DFT results

BEEF-vdW run on V3PtN (Pm-3m, no. 221) finished: Poisson's ratio (Voigt–Reuss–Hill average) = 0.287, polycrystalline longitudinal sound velocity = 6.405 km s⁻¹, polycrystalline transverse sound velocity = 3.502 km s⁻¹, Θ_D (elastic) = 504.4 K
PET-OMat-S (machine-learned potential) run on Sn4GeSi3 (Pmm2) finished: ΔH_f = 0.13 eV atom⁻¹
rev-vdW-DF2 run on Rb2TlTaSe4 (I-42m) finished: mean atomic volume = 34.0 Å³ per atom
r2SCAN meta-GGA run on ZnBi2F8 (C2/m, no. 12) finished: direction-averaged hole mass m_h (harmonic mean) = 1.442 m0
HSE06 hybrid DFT run on Mg3Zn4Te7 (R3m, no. 160) finished: conduction-band effective mass = 0.14 m0
MACE-MPA-0 (machine-learned potential) run on Cu5Ga (Cmmm, no. 65) finished: lowest ω_opt(Γ) (< 0 if imaginary) = 131.7 cm^-1
SevenNet-l3i5+D3(BJ) (machine-learned potential) run on Pb2HfTiO6 (Imm2, no. 44), at 8 GPa finished: mean atomic volume = 13.4 Å³ per atom
SevenNet-l3i5+D3(BJ) (machine-learned potential) run on BaCaPd2O6 (Amm2, no. 38) finished: mean atomic volume = 12.6 Å³ per atom
PET-OMat-S (machine-learned potential) run on BaSrZnSi (R3m, no. 160) finished: lowest ω_opt(Γ) (< 0 if imaginary) = 78.46 cm^-1
DFT (PBEsol) run on LuMn2Sb2 (P-3m1) finished: Θ_D (elastic) = 213.6 K
PET-MAD-S 1.6 (machine-learned potential) run on AlTiZnGa (Pmmm, no. 47) finished: mean atomic volume = 14.9 Å³ per atom
HSE06 hybrid DFT run on B7NP6 (I-4m2, no. 119) finished: ΔH_f = -0.38 eV atom⁻¹
DFT (PBEsol) run on Zr5In3 (Cmmm) finished: lowest ω_opt(Γ) (< 0 if imaginary) = 27.95 cm^-1
DFT-LDA run on CdZn4S4Se (I-4m2, no. 119) finished: ΔH_f = -0.82 eV atom⁻¹
r2SCAN meta-GGA run on ScAgSe2 (C2/m, no. 12) finished: mean distance between the selenium site and the 5 closest atoms = 2.782 Å
r2SCAN meta-GGA run on LuScNb2O8 (I-4m2, no. 119), cell parameters taken from LuScV2O8 (remark: without LO-TO splitting) finished: top zone-centre optical mode = 1024 cm^-1
r2SCAN meta-GGA run on Sr2CuAg (P4/mmm, no. 123) finished: in-plane ρ_0 × λ (⊥ c) = 11.37 10⁻¹⁶ Ω m², c-axis resistivity scaling figure of merit (ρ_0λ) = 11.98 10⁻¹⁶ Ω m²
DFT (PBEsol) run on La3Au3SbP2H3 (R3, no. 146) finished: G_Hill = 48.78 GPa, modulus of elasticity (Hill average) = 123.8 GPa, elastic stiffness constant C11 = 186.9 GPa, elastic stiffness constant C12 = 70.43 GPa, elastic stiffness constant C13 = 54.36 GPa
DFT (PBEsol) run on CdHgZnSe3 (Cc, no. 9) (remark: doubtful: differences from other cells or methods may come from unequal k-meshes, smearings or other settings) finished: bulk modulus = 55 GPa
DD-RSH-CAM run on NiSiO3 (nickel metasilicate) (R-3, no. 148), -2.25% strain applied along the [0001] axis finished: maximum local spin moment = 1.837 μB
DFT-LDA run on TaNiGe (Pnma, no. 62) finished: electronic density of states near the Fermi level (within about 0.4 eV) = 0.525 states/eV per atom
HSE06+D3 run on BiSeBr (P21/m), on the lattice of BiTeBr (remark: without LO-TO splitting) finished: top zone-centre optical mode = 181 cm^-1; vs measured: BiSeBr (Pnma): highest zone-centre phonon = 180 cm⁻¹ (film, Raman)
r2SCAN meta-GGA run on CdSnTe2 (R-3m) finished: electronic density of states near the Fermi level (within about 0.2 eV) = 0.138 states/eV per atom
DFT (PBEsol) run on AgTaCl6 (R-3), at 1.5 GPa (remark: without LO-TO splitting) finished: top zone-centre optical mode = 380 cm^-1
DSH run on Cd4SSe3 (P-4m2, no. 115) finished: computed electronic band gap = 2.07 eV
AM05 run on CsMgAuSe2 (Cmme, no. 67) (remark: doubtful) finished: direction-averaged hole mass m_h (harmonic mean) = 0.533 m0
r2SCAN meta-GGA run on Cs2K2ZnP2 (R-3m, no. 166), under biaxial strain of +0.75% in the (11-20) plane finished: lowest ω_opt(Γ) (< 0 if imaginary) = 40.01 cm^-1, orientationally averaged electronic relative permittivity ε_r,∞ = 4.457, static refractive index n(0) averaged over directions = 2.111
SevenNet-0 (machine-learned potential) run on Sr6Ag3AlSn2 (C2), -1% uniaxial strain along [001] finished: lowest ω_opt(Γ) (< 0 if imaginary) = 45.42 cm^-1
PET-OMat-S (machine-learned potential) run on CaMgAl (P4/nmm), at 2 GPa finished: lowest ω_opt(Γ) (< 0 if imaginary) = 120.8 cm^-1
HISS+SOC run on CdBe2Zn2Se5 (R3m, no. 160) finished: computed electronic band gap = 2.68 eV
HSE12s run on 3R-niobium(IV) selenide (R3m, no. 160), -0.5% strain applied along the [11-20] axis finished: electronic density of states near the Fermi level (within about 0.2 eV) = 0.765 states/eV per atom, average Fermi velocity = 2.782 10⁵ m/s
TPSSh run on PbZn3Se2STe (Cm, no. 8), cell parameters taken from CdZn3Se2STe finished: computed electronic band gap = 1.00 eV